Calculated properties

Q: What does r²SCAN give for α′-V2NaO5?
A: The E_form is -2.59 eV per atom.

Task: estimate the SevenNet-0 (machine-learned potential) result for LiNa2SbO4 (P-6m2, no. 187).
Answer: C44 29.45 GPa and Poisson's ratio from the Hill-averaged bulk and shear moduli 0.392

Task: estimate the PET-MAD-S 1.6 (machine-learned potential) result for orthorhombic AlCsH4.
Answer: Debye temperature from elastic constants 171.2 K

Q: What does optB88-vdW give for HfZrTiTe6 (hafnium zirconium titanium telluride) (P3m1, no. 156) (+0.75% (0001) biaxial strain)?
A: The calculated VBM–CBM gap is 0.00 eV.

Task: estimate the HSE06 result for GeSi2O6 (C2, no. 5) (-1.2% (001) biaxial strain).
Answer: calculated VBM–CBM gap 6.78 eV

Task: estimate the PBE result for ε-Fe.
Answer: mean atomic volume 10.2 Å³/atom
Measurements on Fe (Im-3m) find a volume of 11.78 Å³/atom (298 K, diffraction).

Q: What does PET-OMAD-S (machine-learned potential) give for VMoN2 (R-3m)?
A: The E_form is -0.72 eV per atom.

Q: What does r²SCAN give for the Ti-Ag compound Ti2Ag (I4/mmm, no. 139)?
A: The N(E) within ~0.2 eV of EF is 0.628 states/eV per atom and the average band velocity magnitude at EF is 3.485 10⁵ m/s.

Task: estimate the PET-OMAD-S (machine-learned potential) result for the Pt-Cu-Al compound Pt2CuAl5 (Pm, no. 6) (+3% (010) biaxial strain).
Answer: E_strain 15.37 meV atom⁻¹ and direction-averaged in-plane stress σip (positive for tension) 5.537 GPa

Q: What does SevenNet-0 (machine-learned potential) give for SrCaTi2O6 (strontium calcium titanium oxide) (I-42m, no. 121)?
A: The mean atomic volume is 11.9 Å³/atom.

Q: What does LDA give for a 2D sheet of BiSbSe3 (remark: doubtful)?
A: The ionization potential (IP) is 5.72 eV.

Q: What does PET-OMat-S (machine-learned potential) give for the Ta-W-Mo compound TaW2Mo (C2/c, no. 15)?
A: The compression modulus is 259 GPa.

Task: estimate the r²SCAN result for the W-Mo compound WMo (Cmmm, no. 65) (+2.4% (100) biaxial strain).
Answer: N(E) within ~0.2 eV of EF 0.498 states/eV per atom, average band velocity magnitude at EF 7.711 10⁵ m/s, E_strain 30.11 meV atom⁻¹ and direction-averaged in-plane stress σip (positive for tension) 12.53 GPa

Q: What does r²SCAN give for SrPbO2 (strontium lead oxide) (P4/mmm, no. 123)?
A: The hole effective mass (harmonic mean over directions) is 0.125 m₀.

Task: estimate the PBE result for MgSiN2 (P-6m2, no. 187).
Answer: mean atomic volume 13.5 Å³/atom

Task: estimate the r²SCAN result for the Rh-Co compound RhCo3 (P-6m2, no. 187).
Answer: net magnetization 0.00 μ_B/atom